Computed values

With non-SCC DFTB+LJ (tight binding), we obtain for a two-dimensional crystal of BN in P6̄m2 (3-layer-thick film) a theoretical minimum vertical band gap of 3.927 eV. In the lab, BN (hexagonal (layered), P63/mmc) shows a smallest direct gap of 6.42 eV (film, 300 K, photocurrent excitation spectroscopy).
Calculations on MgCdHf₂Re₄Fe₄ in P1 with MACE-MPA-0 (machine-learned potential) yield an atomic volume of 15.6 Å³/atom.
Calculations on a (010)-oriented surface of lithium titanium oxide LiTi₂O₄ in Imm2 (10.0 Å thick film) with r2SCAN+D3(BJ) yield a work function φ of 2.88 eV.
Calculations on a (110)-oriented surface of half-Heusler TiPtGe (8.4 Å thick film) with DFT (PBE) (remark: doubtful: it includes the strain energy of another functional's geometry) yield a surface energy of 1.92 J/m^2.
With SevenNet-l3i5 (machine-learned potential), we obtain for Ga4P2SbAs in I-4 a vt (polycrystal) of 2.635 km/s and a θD from elastic constants of 305.0 K.
With DFT (LDA), we obtain for hexagonal WN in P6̄m2 a near-Fermi-level density of states (DOS, window half-width ≈ 0.2 eV) of 0.510 states/eV per atom and a mean magnitude of the group velocity on the Fermi surface of 7.126 10⁵ m/s.
With r2SCAN+rVV10, we obtain for CsK₃IBr₃ in Pm3̄m a theoretical width of the largest electronic gap close to EF of 4.606 eV and a theoretical E_LUMO − E_HOMO of 4.606 eV.
Calculations on a neutral Sn vacancy in Ta6InSn in Pm-3 (32-atom cell) with DFT (PBE) yield a mean radial displacement of the defect's first coordination shell (positive outward) of -0.087 Å and a maximum host-atom displacement of 0.095 Å.
Calculations on a (100)-oriented surface of ordered PtGe₀.₅Si₀.₅ in Pmma (9.8 Å thick film) with optB88-vdW (remark: doubtful: it includes the strain energy of another functional's geometry) yield a surface energy of 0.63 J/m^2.
With Tersoff (force field), we obtain for Si₇C in P4̄3m a vt (polycrystal) of 5.254 km/s and a θD from elastic constants of 677.2 K.
With DFT (LDA), we obtain for a (100)-oriented surface of Pb₃Si₂C in I4̄m2 (6.2 Å thick film) a work function φ of 4.24 eV.
With PBE0@PBE, we obtain for a (112̄0)-oriented surface of ordered Ga₀.₂₅Al₀.₇₅N in P3m1 (4.7 Å thick film) a CBM depth below vacuum of 2.88 eV.
Calculations on a (101̄0)-oriented surface of cesium cadmium bromide CsCdBr₃ in P6₃/mmc (13.2 Å thick film) with RPBE yield a theoretical minimum vertical band gap of 3.235 eV. When bulk CsCdBr3 (P63/mmc) is measured, the optical gap is 4.1 eV (experimental value quoted from earlier work).
Calculations on the tungsten rhenium sulfide WReS₄ in Cm with PBE+D3(BJ) yield an a of 12.21 Å, a b of 3.133 Å, a c-axis lattice parameter of 5.461 Å, a density of 8.016 g/cm³, an average nearest-neighbor distance of 2.391 Å and a cell angle beta (conventional cell) of 98.80 °.
Calculations on ordered Ga₀.₈Al₀.₂P in R3m with DFT (LDA) yield an a of 3.823 Å, a c-axis lattice parameter of 46.80 Å, a density of 3.876 g/cm³, an average nearest-neighbor distance of 2.338 Å and a shortest nearest-neighbor distance of 2.335 Å.
With MACE-MPA-0+D3(BJ) (machine-learned potential), we obtain for the niobium oxide Nb₂O₅ in Pmmn an atomic volume of 14.5 Å³/atom. In experiments on Nb2O5 (C2/c), the volume is 11.91 Å³/atom (diffraction).
With PET-OMAD-S (machine-learned potential), we obtain for Sn-site S (SSn) in ordered Si₀.₅Sn₀.₅ in Pmma (sublattice concentration 1/16) a substitutional energy of -0.74 eV.
Calculations on Nb substituting for Ti (site 5 of 5) in TaTi7Si8 in Pmmm (1 in 14) with MACE-MPA-0 (machine-learned potential) yield a substitutional energy of 0.39 eV.
With PET-OMat-S (machine-learned potential), we obtain for the tantalum niobium carbide Ta₂NbC₃ in I4/mmm a formation energy per atom of -0.60 eV atom⁻¹.
With r2SCAN+rVV10, we obtain for a two-dimensional crystal of α-V₂O₅ in Pmmn (1L) a direction-averaged hole mass mh (harmonic mean) of 3.412 m_0.
With DFT (r2SCAN), we obtain for the (100) surface of Rh3Co2Al5 in C2/m (6.0 Å film) a work function φ of 4.55 eV.
With DFT (PBE), we obtain for a (101̄0)-oriented surface of chromium carbide Cr₂C in P3̄m1 (4.9 Å thick film) (remark: doubtful) a work function φ of 3.41 eV.
Calculations on the (001) surface of Au in Fm-3m (8.2 Å film) with DFT (PBE) yield a near-Fermi-level density of states (DOS, window half-width ≈ 0.2 eV) of 0.284 states/eV per atom.
With DFT (r2SCAN), we obtain for a (0001)-oriented surface of rhombohedral In₂O₃ (12.3 Å thick film) a surface energy of 1.37 J/m^2.